Compound & Space group & Case & observed & Theory & Cell volume per atom [Å^3/atom] \\
\hline
HfBrCl & P3m1 & - & - & r²SCAN+rVV10 & 22 \\
Cs2Ge2O3 & I2_13 & - & - & r2SCAN & 23 \\
ZrBe2 & P6/mmm & - & - & r2SCAN & 14 \\
Zr2Al3 & Fdd2 & - & - & r2SCAN & 19 \\
ilmenite CdSnO3 & R-3 & - & - & r²SCAN+rVV10 & 13 \\
CaSO4 & I-4 & - & CaSO4 (Cmcm): volume = 12.73 Å³/atom (diffraction) & r2SCAN & 24 \\
ScNi3Ru3P4 & P-6m2 & - & - & r2SCAN & 13 \\
BaTeI & C2/m & - & - & rev-vdW-DF2 & 39 \\
Ba2OTe & R-3m & - & Ba2OTe (P4/nmm): volume = 31.49 Å³/atom (200 K, diffraction) & r²SCAN+rVV10 & 30 \\
Pr2ZnGeO6 & R-3 & - & - & r2SCAN & 12 \\
SrNb2O3(PO4)2 & Cm & - & - & r2SCAN & 14 \\
RbAu4Sn5 & P-6m2 & - & - & r2SCAN & 27 \\
black orthorhombic CsPbI3 & - & - & volume = 47.46 Å³/atom (295 K, diffraction) & r²SCAN+rVV10 & 47 \\
SnTaS2 & P6_3/mmc & - & volume = 20.49 Å³/atom (diffraction) & r²SCAN+rVV10 & 21 \\
ReO(PO4) & P4/n & nonmagnetic calculation & - & r2SCAN & 11 \\
Na2BaSiTe4 & I-42m & - & - & r²SCAN+rVV10 & 32 \\
ThFe2SiP & P4/mmm & - & - & r2SCAN & 16 \\
Ba2Sr2Cu15 & R-3m & - & - & PBE & 20 \\
SrZnH4 & I41/a & - & - & r2SCAN & 12 \\
chalcopyrite-type LiPN2 & - & - & volume = 9.31 Å³/atom (diffraction) & r2SCAN & 9 \\
Rb3SbTe4 & P1 & - & - & r²SCAN+rVV10 & 43 \\
antiperovskite Fe3SnC & - & - & - & r2SCAN & 12 \\
Cs4PdPtC4 & P-3m1 & - & - & r²SCAN+rVV10 & 29 \\
Na9Li19Si7O28 & P1 & - & - & r2SCAN & 10 \\
Li2PtSn & F-43m & - & - & r2SCAN & 16 \\
sulvanite Cu3NbSe4 & P-43m & - & - & r²SCAN+rVV10 & 22 \\
SrBeSi & P63/mmc & - & - & r2SCAN & 22 \\
BeCo2O4 & Fd-3m & - & - & r2SCAN & 8 \\
Rb2Pd(NO2)2Cl2 & Cmce & - & volume = 20.71 Å³/atom (diffraction) & HSE06 & 22 \\
Pb2TeSe & R-3m & - & - & r²SCAN+rVV10 & 31 \\
NpAuPb & F-43m & - & - & PBE & 28 \\
CsZrRh5As2 & P4/mmm & - & - & PBE & 21 \\